Simulation summary

Within PBEsol+D3(BJ), BeMgP<sub>4</sub>SiSn (I-4) is found to have a calculated band gap of 1.04 eV. Within WC, Ag<sub>3</sub>CuSr<sub>2</sub>Te<sub>4</sub> (C222) is found to have an average electron effective mass of 0.23 m_0. Within DFT-LDA, Br<sub>4</sub>InK<sub>3</sub> (I4/mmm) (remark: without LO-TO splitting) is found to have an ω<sub>max</sub>(Γ) of 140 cm^-1. Within DFT-LDA, HfMoZr (P3m1) (remark: doubtful) is found to have a mean carrier speed at the Fermi energy of 3.261 10⁵ m/s. Within LDA+SOC, HfTe2 (P63mc) (at 3 GPa) is found to have a density of states within about 0.2 eV of the Fermi energy of 0.333 states/eV per atom. Within r2SCAN meta-GGA, ordered InAs<sub>0.8</sub>Sb<sub>0.2</sub> (R3m) (-1.5% [11-20] uniaxial strain) (remark: without LO-TO splitting) is found to have an ω<sub>max</sub>(Γ) of 224 cm^-1. Within SevenNet-0+D3(BJ) (machine-learned potential), TeSe3O8 (Pm) (remark: doubtful: the cell and its end members may not have kept one structure) is found to have an enthalpy of mixing ΔH<sub>mix</sub> from the Pmc21 end members SeO<sub>2</sub> and TeO<sub>2</sub> of 6.837 meV per atom. Within GAM, H4SnNI3 (R3) is found to have a lowest Γ-point phonon frequency excluding acoustic modes (imaginary reported as negative) of 31.65 cm^-1. ordered GaP<sub>0.2</sub>As<sub>0.8</sub> (I-4m2) was studied in PET-OMAD-S (machine-learned potential), where its elastic stiffness constant C<sub>44</sub> equals 49.83 GPa, its Poisson's ratio (Voigt–Reuss–Hill average) equals 0.258, its H<sub>V</sub> (empirical estimate) equals 5.770 GPa, its aggregate compressional wave velocity V<sub>P</sub> equals 4.800 km/s, its transverse elastic wave velocity in the polycrystal equals 2.740 km/s and its elastic-constant Debye temperature T<sub>D</sub> equals 322.8 K. Within rVV10, HfS<sub>5</sub>SeSn<sub>2</sub> (P3m1) (remark: without LO-TO splitting) is found to have an ω<sub>max</sub>(Γ) of 332 cm^-1. BaMg2Cu2 (I4/mmm) was studied in HSE06 hybrid DFT, where its average volume per atom equals 24.5 Å^3/atom. GeLa<sub>3</sub>S<sub>2</sub> (Immm) was studied in DFT (PBEsol), where its density of states within about 0.4 eV of the Fermi energy equals 0.384 states/eV per atom and its highest Gamma-point phonon wavenumber of the calculated cell equals 239.9 cm^-1. NaLiSe (F-43m) was studied in B3PW91, where its calculated band gap equals 3.85 eV. Within r2SCAN meta-GGA, BeZnGe2N4 (I-4) is found to have a unit-cell parameter a of 4.357 Å, a c-axis lattice parameter of 8.660 Å, a volumetric mass density of 5.568 g/cm^3 and a mean nearest-neighbor separation of 1.845 Å. Ge<sub>2</sub>Pt (Pnnm) was studied in r2SCAN meta-GGA, where its average volume per atom equals 17.7 Å^3/atom. Experimentally, Ge2Pt (Pnnm) has a volume of 17.39 Å³/atom (diffraction). Within WC, stannite BeCu<sub>2</sub>Se<sub>4</sub>Sn (remark: doubtful: it includes the strain energy of another functional's geometry) is found to have a formation enthalpy of -0.38 eV/atom. Cu<sub>2</sub>MgS<sub>4</sub>Si (Pmn2<sub>1</sub>) ((001) biaxial strain, ε = +1.5%) was studied in DFT (PBEsol), where its lowest Γ-point phonon frequency excluding acoustic modes (imaginary reported as negative) equals 58.17 cm^-1, its one-third of the trace of the high-frequency dielectric tensor equals 6.875 and its static refractive index n(0) averaged over directions equals 2.622. Within optB86b-vdW, Co<sub>3</sub>Cu<sub>2</sub>Fe (P2/m) (remark: doubtful: it includes the strain energy of another functional's geometry) is found to have a formation enthalpy of 0.14 eV/atom. Within r2SCAN meta-GGA, As<sub>2</sub>Zn (I4<sub>1</sub>22) is found to have a lowest Γ-point phonon frequency excluding acoustic modes (imaginary reported as negative) of 74.04 cm^-1, an average lattice thermal conductivity at room temperature of 4.496 W/mK, a 300 K lattice thermal conductivity (LTC) transverse to the c axis of 3.653 W/mK, a phonon thermal conductivity along the c-axis at room temperature of 6.182 W/mK and an isotopically pure lattice thermal conductivity κ<sub>pure</sub> at room temperature, averaged over x, y and z of 4.538 W/mK. LuO<sub>6</sub>Sc<sub>3</sub> (R3) was studied in MACE-MPA-0 (machine-learned potential), where its incompressibility equals 164 GPa. Within r2SCAN meta-GGA, O<sub>6</sub>RuSr<sub>2</sub>Zn (I4/m) is found to have a unit-cell parameter a of 5.521 Å, a c-axis lattice parameter of 8.013 Å, a volumetric mass density of 5.951 g/cm^3 and a mean nearest-neighbor separation of 2.062 Å. Within DFT (PBEsol), F<sub>6</sub>SrZn<sub>2</sub> (C2/m) is found to have a VRH shear modulus G of 22.58 GPa, a VRH-averaged elastic modulus E of 60.40 GPa, a Poisson's ratio (Voigt–Reuss–Hill average) of 0.338, an aggregate compressional wave velocity V<sub>P</sub> of 4.685 km/s and a transverse elastic wave velocity in the polycrystal of 2.320 km/s. Li2ZnBr4 (P-42m) was studied in r2SCAN meta-GGA, where its calculated band gap equals 4.28 eV. CaO<sub>4</sub>Te (P2/c) was studied in HSE06 hybrid DFT, where its formation enthalpy equals -1.77 eV/atom.